Crystal & Symmetry & Case & Method & Result & expt. \\
\hline
hexagonal GaInO₅Zn₂ & P6₃/mmc, hexagonal & +3% isotropic strain within the (0001) plane & SevenNet-l3i5 (machine-learned potential) & energy relative to the unstrained cell 14.71 meV/atom; mean in-plane stress, positive in tension 6.043 GPa & - \\
BiSbTe₃ & - & nanosheet, in-plane εxx = εyy = +3% & WC & ionization energy 5.21 eV & - \\
rhombohedral B₁₃P₂ & R3̄m, rhombohedral & at a pressure of 8 GPa & r2SCAN meta-GGA & density of states within about 0.4 eV of the Fermi level 0.186 states/eV per atom & - \\
hexagonal MoN₃W₂ & P6̄m2, hexagonal & +2% (0001) biaxial strain, out-of-plane dimension fixed & DFT (PBEsol) & lowest optical phonon at the zone centre (negative if imaginary) 74.16 cm⁻¹ & - \\
CrSe₄Ta & - & nanosheet, uniaxially strained by +0.8% along a shortest lattice vector & MACE-MPA-0 (machine-learned potential) & energy relative to the unstrained cell 0.418 meV/atom; uniaxial stress, positive in tension 0.464 N/m & - \\
tetragonal ordered RuGe₀.₅Si₀.₅ & P4/mmm, tetragonal & at a pressure of 8 GPa & DFT (PBE) & lattice constant a 2.948 Å; lattice constant c 5.936 Å; density 9.746 g/cm³; mean distance to the nearest neighbour 2.544 Å; mean distance from the Ru site to its 13 nearest neighbours 2.702 Å & - \\
ZnSiCS & P3m1 & - & MACE-MPA-0 (machine-learned potential) & shear modulus (Hill average) 48.92 GPa; Young's modulus (Hill average) 127.9 GPa; elastic constant C11 168.4 GPa; elastic constant C12 65.21 GPa; elastic constant C13 74.43 GPa; elastic constant C33 250.2 GPa & - \\
layered lithium cobalt oxide & - & - & HSE06 hybrid DFT & calculated smallest direct gap 4.346 eV & - \\
monoclinic scandium(III) telluride & C2/c, monoclinic & +1% isotropic strain within the (001) plane & DFT (PBEsol) & volume 25.3 Å³ per atom & unstrained Sc2Te3 (Fddd): volume = 29.41 Å³/atom (298 K, diffraction) \\
rhombohedral silver cobalt oxide & R3̄m, rhombohedral & - & HSE06 hybrid DFT & calculated band gap 2.67 eV & - \\
orthorhombic AlB₃N₄ & Imm2, orthorhombic & at a pressure of 2 GPa & PBE+D3(BJ) & electron effective mass 0.55 electron masses & - \\
rhombohedral HfMoNa₂O₆ & R3, rhombohedral & - & PET-OMAD-S (machine-learned potential) & lowest optical phonon at the zone centre (negative if imaginary) 71.87 cm⁻¹ & - \\